thallium iodide (TlI) (space group #225), (001)-oriented surface, 3.6 Å thick; hybrid DFT (HSE06); theoretical bandgap 3.52 eV [measured: bulk TlI (Cmcm): band gap = 2.87 eV (single crystal, 2 K, polarised reflectance)]
InGaSSe, lead at the indium position in a sheet, 1 in every 9 substituted; BLYP+D3 (remark: doubtful: the moment doesn't fit the electron count, so bands are partly filled on this k-mesh); net spin magnetic moment per cell 0.500 μB; max. atomic spin moment m_s 0.112 μB